First-principles data

compound  space group  case  expt.  functional  remark  calculated energy gap [eV]
BiLa3Se2  P-3m1, no. 164  -  -  HSE06 hybrid DFT  -  0.00
PNO2F6  C2/m  at 1 GPa  -  HSE06+D3  -  5.84
SnCdPb3S5  R3m, no. 160  -  -  GGA-PBEsol  -  0.21
ZnCdMg2Te4  P-4m2, no. 115  -  -  DD-RSH-CAM  -  2.66
LaSeO  Cmce, no. 64  cell parameters taken from LaSO  -  r2SCAN meta-GGA  -  0.90
AlPtCoTi  Pmma, no. 51  -  -  rSCAN  -  0.00
CdMgS2  P4/mmm, no. 123  under 12 GPa pressure  -  SCAN  -  0.54
Co2Ag3Ir3  Amm2  on the lattice of Co2Ag3Cu3  -  HSE06 hybrid DFT  -  0.00
BiAsTe  Pnma, no. 62  -  -  B3PW91  -  0.91
CrAu3  Pm-3m  -1% biaxial strain in the (001) plane  -  HSE06 hybrid DFT  -  0.00
Nb2CuLaO7Br  P4/mmm, no. 123  -  -  GGA-PBEsol  -  0.00
In2ZnLu6  P-62m, no. 189  -  -  r2SCAN meta-GGA  -  0.00
PtInPb  P4/nmm  on the lattice of PtAlIn  -  r2SCAN meta-GGA  -  0.00
Cd4PbSe5  I4/mmm, no. 139  -  -  HSE06 hybrid DFT  -  0.00
Bi2Sn2Ca  R-3m, no. 166  -3% (10-10) biaxial strain  -  GGA-PBEsol  -  0.00
CuBSSe  Cc, no. 9  under 8 GPa pressure  -  r2SCAN meta-GGA  -  1.50
CaLaAuSSe2  Cmcm  at 8 GPa  -  M08-SO  -  3.97
La2Co2SiGeP2  P21/m  spins ferromagnetic  -  HSE06 hybrid DFT  -  0.00
Al2GaSb2As  I4mm  -  -  HSE06 hybrid DFT  -  0.00
zinc-blende BeS  F-43m  +2% biaxial strain in the (001) plane  unstrained BeS (F-43m): band gap = 5.5 eV  vdW-DF3-opt2  -  2.83
AlGaPd2Co2Re2  P-4m2, no. 115  -  -  HSE03  -  0.00
CuEu  P63/mmc, no. 194  -  -  GGA-PBEsol  -  0.00
B1 AlN  -  uniaxial strain ε = -3% along [110]  unstrained AlN (phase not stated): band gap = 6.2 eV (extrapolated to 0 K, Varshni fit)  HSE06 hybrid DFT  -  6.02
Cd2Cu2Cs2Se3S  Cm, no. 8  -  -  vdW-DF-C09  -  1.67
Si5GeSn4  R3m, no. 160  -0.5% (10-10) biaxial strain  -  r2SCAN meta-GGA  -  0.00
VMgO3  Cmcm, no. 63  -2% (010) biaxial strain  -  r2SCAN meta-GGA  -  1.84
Sn4AuPd  P4/mmm, no. 123  -  -  GGA-PBEsol  -  0.00
CrOF2  P4/mmm, no. 123  -  -  AM05  not the ground state  0.00
SnZnCu2S4  Fmm2, no. 42  -  -  B3PW91  -  1.47
NaAgI6  P-1  -  -  r2SCAN meta-GGA  -  0.46
CdGeP2  P-4m2  on the lattice of CdSnP2  unstrained CdGeP2 (I-42d): band gap = 1.72 eV  HSE06 hybrid DFT  -  0.00
WAl5  R32  -  -  LDA+SOC  -  0.00